DFT results

Q: What does PBEsol give for Al1 N3 Sc2 (Immm)?
A: The cell parameter a is 3.061 Å, the b lattice parameter is 4.419 Å, the lattice constant c is 9.157 Å, the mass density is 4.261 g/cm3 and the average nearest-neighbour interatomic distance is 2.126 Å.

Q: What does rev-vdW-DF2 give for ordered GeS0.5Se0.25Te0.25 (Pm) (+1% biaxial strain in the (001) plane)?
A: The cell parameter a is 4.505 Å, the b lattice parameter is 3.913 Å, the lattice constant c is 10.88 Å, the mass density is 4.860 g/cm3, the average nearest-neighbour interatomic distance is 2.512 Å and the minimum first-shell distance around S is 2.419 Å.

Experimentally, unstrained TaN (ε, hexagonal, P-62m) has a = 5.191, c = 2.906 Å and a density of 13800 kg/m³.
Task: estimate the PBEsol result for ε-TaN (P-62m) (+1.6% uniaxial strain along [0001]).
Answer: cell parameter a 5.166 Å, lattice constant c 2.943 Å, mass density 14.28 g/cm3, average nearest-neighbour interatomic distance 2.079 Å, minimum first-shell distance around Ta 2.036 Å and longest Ta bond length in the first coordination shell 2.166 Å

When Br2 Fe2 O5 Sr3 (I4/mmm) is measured, a = 3.96, c = 25.425 Å (powder XRD).
Q: What does PBE+D3(BJ) give for Br2 Fe2 O5 Sr3 (I4/mmm)?
A: The cell parameter a is 3.925 Å, the lattice constant c is 25.56 Å, the mass density is 5.183 g/cm3, the average nearest-neighbour interatomic distance is 2.306 Å, the minimum first-shell distance around Sr is 2.537 Å and the longest Sr bond length in the first coordination shell is 2.870 Å.

Experimentally, unstrained Se (hexagonal, P3121) has a = 4.366, c = 4.959 Å (298 K). Experimentally, unstrained Se (α, blue, hexagonal, P3121) has a density of 4.79 g/cm³ (293 K).
Q: What does PBE+D3(BJ) give for Se (P3121) (-1% uniaxial strain along [11-20])?
A: The cell parameter a is 4.057 Å, the lattice constant c is 5.146 Å, the mass density is 5.397 g/cm3, the average nearest-neighbour interatomic distance is 2.446 Å, the minimum first-shell distance around Se is 2.445 Å and the longest Se bond length in the first coordination shell is 2.448 Å.

Q: What does PBE+D3(BJ) give for ordered GaTe0.5Se0.25S0.25 (P3m1)?
A: The cell parameter a is 3.900 Å, the lattice constant c is 32.16 Å, the mass density is 5.058 g/cm3, the average nearest-neighbour interatomic distance is 2.499 Å, the minimum first-shell distance around S is 2.441 Å and the longest S bond length in the first coordination shell is 2.442 Å.

Q: What does PBE+U give for Mg3 Mn2 O7 (Cmc21)?
A: The cell parameter a is 17.70 Å, the b lattice parameter is 5.052 Å and the lattice constant c is 5.265 Å.

Task: estimate the PBEsol result for Co1 Ge1 Ni1 Si1 (Pmm2) (-1.2% biaxial strain in the (010) plane).
Answer: cell parameter a 2.933 Å, b lattice parameter 3.398 Å, lattice constant c 4.696 Å, mass density 7.747 g/cm3, average nearest-neighbour interatomic distance 2.324 Å and minimum first-shell distance around Ni 2.347 Å

Q: What does PBEsol give for ordered MgS0.5Te0.5 (P3m1) (-1% biaxial strain in the (11-20) plane)?
A: The cell parameter a is 4.257 Å, the lattice constant c is 6.866 Å, the mass density is 3.176 g/cm3, the average nearest-neighbour interatomic distance is 2.523 Å, the minimum first-shell distance around Te is 2.706 Å and the longest Te bond length in the first coordination shell is 2.787 Å.

Q: What does PBEsol give for As2 Cr1 K1 O7 (C2)?
A: The cell parameter a is 7.522 Å, the b lattice parameter is 8.382 Å, the lattice constant c is 6.516 Å, the mass density is 3.009 g/cm3, the average nearest-neighbour interatomic distance is 1.818 Å and the cell angle beta (conventional cell) is 108.5 degrees.

Task: estimate the PBEsol result for Cd1 Li1 Pt1 Sn1 (F-43m).
Answer: cell parameter a 6.508 Å, mass density 10.44 g/cm3 and average nearest-neighbour interatomic distance 2.818 Å

Q: What does PBE+D3(BJ) give for ordered NbW0.5Mo0.5S4 (Cm) (-1.2% biaxial strain in the (100) plane)?
A: The cell parameter a is 11.91 Å, the b lattice parameter is 3.193 Å, the lattice constant c is 11.09 Å, the mass density is 5.757 g/cm3, the average nearest-neighbour interatomic distance is 2.410 Å and the minimum first-shell distance around Mo is 2.402 Å.